SrTa2S6 [P-31m] by GGA-PBEsol → second-order elastic constant C33 35.32 GPa, second-order elastic constant C44 16.17 GPa, max. Γ phonon freq. (computed cell) 384.2 cm^-1, Poisson's ratio νH in the Hill approximation 0.363, isotropic aggregate VP 3.545 km/s, transverse sound velocity vt of the polycrystalline aggregate 1.646 km/s
α-NaFeO2 by HSE (remark: not the ground state) → cell length a 3.019 Å, c lattice constant 16.10 Å, density 4.346 g cm⁻³, average distance from each atom to its closest neighbor 2.130 Å, average distance d_avg from Na to the 6 nearest atoms 2.368 Å; vs observed: a = 3.03, c = 15.96 Å (F5_1 type); NaFeO2 (phase not stated): density 4.05 g/cm³
Pb2SnSSe2 [P-3m1] by GGA-PBEsol → minimum optical phonon frequency ω_min at the Γ point (imaginary modes negative) 47.28 cm^-1
HfSeH2 [R-3m] by SCAN+rVV10 → average volume per atom 12.6 Å3/atom
Zn2Al [C2/m], on the lattice of Au2Al by PET-OMAD-S (machine-learned potential) (remark: without LO-TO splitting) → ω_max(Γ) 238 cm^-1
Ta4Pd [I4/mmm] by PET-MAD-S 1.6 (machine-learned potential) → shear modulus (VRH average) 50.29 GPa, polycrystalline Young's modulus (Hill) 137.5 GPa, second-order elastic constant C11 209.4 GPa, second-order elastic constant C12 180.3 GPa, second-order elastic constant C13 132.9 GPa, second-order elastic constant C33 240.8 GPa
AuCu5Sn2 [I4/mmm], with the lattice vectors of AuCu5Ga2 by r²SCAN → average distance from each atom to its closest neighbor 2.626 Å, mean bond length between the Sn site and its 12 nearest neighbours 2.645 Å
Fe8B3C [P422] by GGA-PBEsol → minimum optical phonon frequency ω_min at the Γ point (imaginary modes negative) -134.4 cm^-1
ScGa2Al2N5 [R3m] by HSE → calculated band gap 3.78 eV
Na2Te [P4/nmm] by HSE → calculated Eg (direct) 2.408 eV
Ir4As4TeSe3 [R3] by optB88-vdW → E_form -0.37 eV/atom
BeHgZn2S4 [R3m] by r2SCAN+rVV10 → electron effective mass 0.21 mₑ
orthorhombic tridymite (SiO2) [C2221], -0.8% uniaxial deformation along [100] by HSE → average volume per atom 15.3 Å3/atom; vs observed: unstrained SiO2 (C2221): volume 15.08 Å³/atom (diffraction)
CrSi2 [Fddd], +3% biaxial strain in the (001) plane by PET-OMat-S (machine-learned potential) → average volume per atom 12.3 Å3/atom; vs observed: unstrained CrSi2 (P6422): volume 12.02 Å³/atom (diffraction)
SbNbO4 [P21/c] by DFT-LDA (remark: doubtful: it includes the strain energy of another functional's geometry) → E_form -2.36 eV/atom
In2GaAsSb2 [P3m1], -1.5% biaxial strain in the (0001) plane by GGA-PBEsol → strain energy Es 4.405 meV atom⁻¹, mean in-plane normal stress in the tension-positive convention -1.597 GPa
Cu3Au3As2 [Fmmm] by r2SCAN+D3(BJ) → max. Γ phonon freq. (computed cell) 345.1 cm^-1
MgCo2Al3 [P4/mmm], with the lattice vectors of MgRu2Al3 by GGA-PBEsol → N(E) within ~0.2 eV of EF 0.428 states/eV per atom, spin polarization near the Fermi level -0.92 %, maximum site-projected spin moment 0.659 μ_B, isotropically averaged Drude plasma energy 3.911 eV, Drude plasma frequency for light polarized in the basal plane 4.173 eV, free-carrier plasma energy in the c direction 3.325 eV
Pd2B [Pnnm], (100) biaxial strain, ε = -1.2% by GGA-PBEsol (remark: without LO-TO splitting) → ω_max(Γ) 602 cm^-1
BSiPN4 [R3], (10-10) biaxial strain, ε = +3% by r²SCAN → average volume per atom 12.3 Å3/atom
CaMg2NBi [P4/mmm] by PET-OMAD-S (machine-learned potential) → second-order elastic constant C44 52.65 GPa, Poisson's ratio νH in the Hill approximation 0.194, isotropic aggregate VP 5.110 km/s, transverse sound velocity vt of the polycrystalline aggregate 3.148 km/s, Debye temperature (elastic) 388.1 K
WPt3Zn2 [P4/mmm] by HSEsol (remark: without LO-TO splitting) → ω_max(Γ) 215 cm^-1
YTiAl [P4/nmm] by optB88-vdW → average volume per atom 22.4 Å3/atom
Sc2In2Ga3N7 [R3m], on the lattice of Sc2In2Al3N7 by HSE → calculated band gap 1.97 eV
TiCu2 [P6/mmm] by DFT-LDA → K0 169 GPa
In2Ga4PAs5 [Pmm2] by HSE → average volume per atom 24.2 Å3/atom
GdSnN [P4/nmm], pressurized to 0.5 GPa by GGA-PBEsol → volumetric strain -1.031 %
NbMoS3Se [P3m1] by r2SCAN+D3(BJ) → average volume per atom 19.3 Å3/atom
Ga3AlBN5 [R3m] by HSE (remark: doubtful: it includes the strain energy of another functional's geometry) → E_form -0.64 eV/atom
T-YNbO4 by MACE-MPA-0 (machine-learned potential) → average volume per atom 13.0 Å3/atom; vs observed: YNbO4 (C2/c): volume 12.36 Å³/atom (diffraction)
MnFe2Si3 [Cmmm], with the lattice vectors of MnFe2Ge3 by r²SCAN → total magnetic moment per atom 1.01 μB/atom
TiMo3B4 [Pmm2] by GGA-PBEsol → N(E) within ~0.2 eV of EF 0.378 states/eV per atom, shear modulus (VRH average) 215.1 GPa, polycrystalline Young's modulus (Hill) 522.0 GPa, Poisson's ratio νH in the Hill approximation 0.213, isotropic aggregate VP 8.716 km/s, transverse sound velocity vt of the polycrystalline aggregate 5.262 km/s